DFT (r2SCAN) gives C3Si7 (Cm) (biaxial ε_∥ = +1.6%, (001) plane) a cell length a of 11.61 angstrom, a b-axis length of 3.352 angstrom, a cell parameter along the c axis of 8.325 angstrom, a mass per unit volume of 2.778 g/cm3, a mean nearest-neighbour distance of 2.003 angstrom and a distance from carbon to the closest atom in its first coordination shell of 1.890 angstrom.
PBE+U predicts that RbFe2F5 (Imma) has a cell length a of 6.447 angstrom, a b-axis length of 7.549 angstrom and a cell parameter along the c axis of 10.99 angstrom.
DFT (r2SCAN) predicts that RhPt8 (I4/mmm) (+1.5% uniaxial strain parallel to [001]) has a cell length a of 8.283 angstrom, a cell parameter along the c axis of 3.979 angstrom, a mass per unit volume of 20.24 g/cm3, a mean nearest-neighbour distance of 2.742 angstrom, a distance from platinum to the closest atom in its first coordination shell of 2.737 angstrom and a longest center-to-vertex distance in the Pt coordination polyhedron of 2.811 angstrom.
DFT (r2SCAN) predicts that V2NiRh (Cmcm) has a cell length a of 5.835 angstrom, a b-axis length of 6.468 angstrom, a cell parameter along the c axis of 5.363 angstrom, a mass per unit volume of 8.647 g/cm3, a mean nearest-neighbour distance of 2.463 angstrom and a distance from vanadium to the closest atom in its first coordination shell of 2.355 angstrom.
r2SCAN+rVV10 predicts that FeC6Ge2N6 (P-3) (under an applied pressure of 2 GPa) (remark: doubtful: the cells may differ in a second way, such as a distortion that only some of them made, so their differences needn't come from the stated change) has a cell length a of 6.997 angstrom, a cell parameter along the c axis of 4.855 angstrom, a mass per unit volume of 2.882 g/cm3 and a volume strain ε_V of -12.06 %.
In the lab, Cu3Ge (Pmmn) shows a = 4.2 Å (on the paper's own axes). DFT (r2SCAN) gives orthorhombic tricopper germanide (-2% uniaxial strain parallel to [100]) a cell length a of 4.096 angstrom, a b-axis length of 5.279 angstrom, a cell parameter along the c axis of 4.557 angstrom, a mass per unit volume of 8.875 g/cm3, a mean nearest-neighbour distance of 2.543 angstrom and a distance from copper to the closest atom in its first coordination shell of 2.535 angstrom.
When KUO3 (Pm-3m) is measured, a = 4.29 Å (perovskite). DFT-PBEsol gives KUO3 (Pm-3m) a cell length a of 4.285 angstrom, a mass per unit volume of 6.862 g/cm3 and a mean nearest-neighbour distance of 2.320 angstrom.
DFT (r2SCAN) gives CaGe2P2 (R-3m) (biaxial ε_∥ = +1.6%, (0001) plane) a cell length a of 3.881 angstrom, a cell parameter along the c axis of 24.32 angstrom, a mass per unit volume of 3.883 g/cm3, a mean nearest-neighbour distance of 2.603 angstrom, a distance from calcium to the closest atom in its first coordination shell of 2.923 angstrom and a longest center-to-vertex distance in the Ca coordination polyhedron of 2.923 angstrom.
PBE+U predicts that TiVO3 (R3c) has a cell length a of 5.154 angstrom and a cell parameter along the c axis of 14.15 angstrom.
HSE06+D3 gives Sn2PtS6 (C2/m) a cell length a of 13.36 angstrom, a b-axis length of 3.608 angstrom, a cell parameter along the c axis of 8.492 angstrom, a mass per unit volume of 5.253 g/cm3, a mean nearest-neighbour distance of 2.449 angstrom and an interaxial angle β in the conventional cell of 105.2 deg.
In the lab, Mn2V2O7 (beta, monoclinic, C2/m) shows a = 6.713, b = 8.725, c = 4.969 Å (diffraction, on the paper's own axes). In the lab, unstrained Mn2V2O7 (thortveitite type, C2/m) shows a density of 3.79 g/cm³ (pycnometry). hybrid DFT (HSE06) predicts that β-manganese(II) pyrovanadate (C2/m) (biaxial ε_∥ = -0.8%, (001) plane) has a cell length a of 6.704 angstrom, a b-axis length of 8.655 angstrom, a cell parameter along the c axis of 4.976 angstrom, a mass per unit volume of 3.833 g/cm3, a mean nearest-neighbour distance of 1.771 angstrom and a distance from manganese to the closest atom in its first coordination shell of 2.111 angstrom.
DFT-PBEsol predicts that Sr3Zn6Al3SiGe2 (C2) has a cell length a of 5.932 angstrom, a b-axis length of 11.04 angstrom, a cell parameter along the c axis of 9.357 angstrom, a mass per unit volume of 5.173 g/cm3, a mean nearest-neighbour distance of 2.662 angstrom and an interaxial angle β in the conventional cell of 107.6 deg.